Formula; Symmetry; Case; Method; Calculated E_g [eV]; measured
Ba2ZrTiO6; P4mm; -; hybrid DFT (HSE06); 3.81; Ba2ZrTiO6 (alloy, Pm-3m): band gap 3.3 eV (diffuse reflectance)
SnBi; -; slab model of the (001) surface, thickness t ≈ 10 Å; PBE+D3(BJ); 0.00; -
InScAlN3; Imm2; -; DFT-PBE; 1.92; -
orthorhombic ZnSb; Pbca; (001) surface, 12.3 Å film; HSE06@PBE; 0.68; bulk ZnSb (Pbca): band gap 0.5 eV
B1 YN (001); -; 17.2 Å thick film; DFT (r2SCAN); 0.58; bulk YN (Fm-3m): band gap 1.5 eV
ZrO2 (100); P42/nmc; 7.2 Å thick film; DFT (r2SCAN); 4.06; bulk ZrO2 (tetragonal, P42/nmc): band gap 5.8 eV
ordered Sc0.5Ga0.5N; P3m1; -; PW91; 2.24; -
BaNCSCl; P21/m; (010) surface, 6.9 Å film; optB86b-vdW; 3.65; -
Mg3Zn3Te2Se4; Cm; -; DFT-PBEsol; 1.44; -
B2 RhAl; Pm-3m; (110) surface, 4.2 Å film; DFT (r2SCAN); 0.00; -
Mg2AsCl (11-20); R3m; 10.9 Å thick film; hybrid DFT (HSE06); 1.45; -
ScGaO3; P63/mmc; -; PW91; 2.93; -
β-H2NiO2; -; -; HSE03; 4.48; optical gap 3.7 eV (approximate, p-type, discharged electrode material, optical absorption)
NbSe2; P63/mmc; 2D sheet, 1-layer-thick film; DFT (r2SCAN); 0.00; bulk NbSe2 (P63/mmc): band gap 0 eV (a metal, no gap)
zircon-type LuAsO4; -; -; DFT-PBE; 3.41; -
ordered Cd0.5Zn0.5Se (11-20); P3m1; 8.4 Å thick film; PBE0@PBE; 3.24; bulk Cd0.5Zn0.5Se (alloy, F-43m): band gap 2.1 eV (experimental value quoted from Adachi's 2009 compilation)
Ti2SnGeO8; Immm; -; DFT-PBE; 1.49; -
3R-MoS2; -; 2D sheet, 1-layer-thick film; r2SCAN+rVV10; 1.90; -
As2S3; P21/c; 2D sheet, 1-layer-thick film; HSE06@PBE; 2.88; bulk As2S3 (monoclinic, P21/c): band gap 2.5 eV
ZrSn3Se3S5; P1; -; hybrid DFT (HSE06); 1.18; -
PbSb2O6-type CaSb2O6; P-31m; (11-20) surface, 7.9 Å film; HSE06@PBE; 3.43; bulk CaSb2O6 (P-31m): band gap 5.0 eV (powder, optical)
CsCl-type LiAg (110); -; 6.7 Å thick film; DFT-PBEsol; 0.00; -
MgHg2ZnS4; P3m1; -; DFT (LDA); 0.69; -
Hf6ZrSnO16; Amm2; -; LAK; 4.92; -